formula  symmetry  functional  cell volume per atom [A^3/atom]  experimental value
Au2AgSn3  #187  DFT-r2SCAN  23.0  -
ordered MoSe1.5Te0.5  #8  PET-OMat-S+D3(BJ) (machine-learned potential)  21.0  -
ordered Hf0.5Zr0.5Se2  #7  PET-MAD-S 1.6 (machine-learned potential)  23.1  -
InS  #194  PBE+D3(BJ)  26.1  InS (Pnnm): volume 23.29 Å³/atom (diffraction)
ordered Hf0.5Ti0.5O2  #119  PBEsol+U  12.7  -
ordered Si0.5Sn0.25Ge0.25  #25  DFT-PBE  24.7  -
HfSnTeS3  Pm  r²SCAN+D3(BJ)  25.8  -
LiTaO3  C2/m  DFT-PBEsol  11.9  LiTaO3 (R3c): volume 10.57 Å³/atom (293 K, diffraction)
Ni2CuAg3  #38  MACE-MPA-0 (machine-learned potential)  14.7  -
ordered Hf0.5Zr0.5Fe2  #187  DFT-PBEsol  13.7  -
C  #166  rVV10  9.1  C (Fd-3m): volume 5.67 Å³/atom (323 K, diffraction)
ordered W0.5Mo0.5S2  #59  r²SCAN+D3(BJ)  17.9  -
Ba3B6SnGeO16  P1  DFT-PBE  12.9  -
Ta2NbW3  #6  PET-OMat-S (machine-learned potential)  17.1  -
Li2PdIn  #216  DFT-PBEsol  15.7  -
ordered Ga0.2Al0.8P  #82  SevenNet-0 (machine-learned potential)  20.9  -